crystal	symmetry	system	experiment	theory	remark	computed band gap [eV]
lanthanum titanium trioxide	R-3c	-	LaTiO3 (Pnma): band gap 0.2 eV (300 K, optical conductivity)	WC	-	0.00
WMoS3Se	Pm	sheet, 1 layer	-	HSE06	-	2.24
AlGa2As2Sb(010) surface	Cm	film thickness 6.3 Å	-	HSE06@PBE	-	0.81
cadmium telluride	-	(110)-cut slab, ≈9-Å-thick layer	-	r²SCAN	-	1.90
Ga3AlAs4	Cm	(010) surface, 7.9 Å film	Ga0.75Al0.25As (alloy, F-43m): band gap 1.81 eV (film, 300 K, direct, reflectivity)	PBE0@PBE	-	2.73
SnLiSb(100) surface	Cmc2_1	film thickness 4.3 Å	-	PBEsol	-	0.00
WSn3O8	Immm	-	-	HSE06	-	0.00
Li	Fm-3m	(001) surface, 8.6 Å film	bulk Li (phase not stated): band gap 0 eV (a metal, no gap)	PBEsol	-	0.00
Sn2KAsBr2	P-6m2	-	-	HSE06	doubtful: the step to a band edge, which was taken from another method's bands, may not hold here	0.00
BiTlSeTe(11-20) surface	R3m	film thickness 8.7 Å	-	optB88-vdW	-	0.91
delta-titanium hydride(111) surface	Fm-3m	film thickness 17.9 Å	bulk TiH2 (Fm-3m): band gap 0 eV (metallic, no gap)	LDA	-	0.00
GaAl2Sb3	P3m1	(11-20) surface, 4.4 Å film	-	PBE	-	1.29